DFT results

rhombohedral Al7La3Zn2 (R-3m, No. 166) | DFT (r2SCAN) | theoretical bandgap energy: 0.0 eV
hexagonal AuLaNi4 (P-6m2, No. 187) | DFT (r2SCAN) | theoretical bandgap energy: 0.0 eV
monoclinic C2LiNa3O6 (C2/m, No. 12) | hybrid DFT (HSE06) | theoretical bandgap energy: 6.3 eV
orthorhombic PdSrZn2 (Cmcm, No. 63) | DFT (r2SCAN) | theoretical bandgap energy: 0.0 eV
monoclinic CsFeSe3Zr (P2_1/m, No. 11) | hybrid DFT (HSE06) | theoretical bandgap energy: 1.0 eV
RbNaTl2Cl4 (P2/m) | r²SCAN+rVV10 | theoretical bandgap energy: 3.3 eV
monoclinic CuSbSnTe3 (P2_1/m, No. 11) | r²SCAN+rVV10 | theoretical bandgap energy: 0.0 eV
rhombohedral discandium carbide (R-3m, No. 166) | DFT (r2SCAN) | theoretical bandgap energy: 0.0 eV
rhombohedral K2O12Ta3W (R-3m, No. 166) | DFT (r2SCAN) | theoretical bandgap energy: 0.0 eV
PbAc2Br2 (R-3m) | r²SCAN+rVV10 | theoretical bandgap energy: 0.5 eV
trigonal BaCa2Te3 (P-3m1, No. 164) | hybrid DFT (HSE06) | theoretical bandgap energy: 2.1 eV
monoclinic N3S3Sc4Zr2 (C2/c, No. 15) | DFT (r2SCAN) | theoretical bandgap energy: 0.0 eV
monoclinic C15H16O3S (Pc, No. 7) | hybrid DFT (HSE06) | theoretical bandgap energy: 4.2 eV
rhombohedral Cl6CsLaTl2 (R3, No. 146) | r²SCAN+rVV10 | theoretical bandgap energy: 4.3 eV
rhombohedral Li4S8Ti3U (R-3m, No. 166) | hybrid DFT (HSE06) | theoretical bandgap energy: 0.2 eV
monoclinic CCo2Ge2La2 (C2/m, No. 12) | hybrid DFT (HSE06) | theoretical bandgap energy: 0.0 eV
K2NaRhH6 (P-3m1) | DFT (r2SCAN) | theoretical bandgap energy: 3.3 eV
YTeF (P4/nmm) | hybrid DFT (HSE06) | theoretical bandgap energy: 1.7 eV
monoclinic Br4CoNaRb (P2_1/m, No. 11) | hybrid DFT (HSE06) | theoretical bandgap energy: 4.2 eV
monoclinic Ni2PtRh3 (C2/m, No. 12) | DFT (r2SCAN) | theoretical bandgap energy: 0.0 eV
rhombohedral Li4MnSe8Y3 (R-3m, No. 166) | DFT (r2SCAN) | theoretical bandgap energy: 0.0 eV
rhombohedral Dy3Li4PmSe8 (R-3m, No. 166) | hybrid DFT (HSE06) (remark: 4f levels left out) | theoretical bandgap energy: 2.3 eV
monoclinic Bi2Cl8KNa (P2/m, No. 10) | hybrid DFT (HSE06) | theoretical bandgap energy: 3.4 eV
orthorhombic BaIn3Mg3 (Pmmn, No. 59) | DFT (r2SCAN) | theoretical bandgap energy: 0.0 eV
trigonal CaMn8S16 (P-3m1, No. 164) | hybrid DFT (HSE06) | theoretical bandgap energy: 0.0 eV
monoclinic Ba3Mo2O9Zn (C2, No. 5) | hybrid DFT (HSE06) | theoretical bandgap energy: 1.3 eV
Ba5Pu2O12 (P-1) | hybrid DFT (HSE06) | theoretical bandgap energy: 3.4 eV
monoclinic Ca3O6Sb (C2/m, No. 12) | hybrid DFT (HSE06) | theoretical bandgap energy: 0.0 eV
tetragonal Au5Cu2Ga (I4/mmm, No. 139) | hybrid DFT (HSE06) | theoretical bandgap energy: 0.0 eV
rhombohedral Cl8Co2CsIn (R-3, No. 148) | hybrid DFT (HSE06) | theoretical bandgap energy: 3.7 eV
tetragonal manganese gallium sulfide (I-42m, No. 121) | hybrid DFT (HSE06) | theoretical bandgap energy: 2.6 eV [experimental value: MnGa2S4 (I-4): band gap 3.75 eV (single crystal, along c, spectroscopic ellipsometry)]
rhombohedral Nb4Se8Si (R3m, No. 160) | hybrid DFT (HSE06) | theoretical bandgap energy: 0.8 eV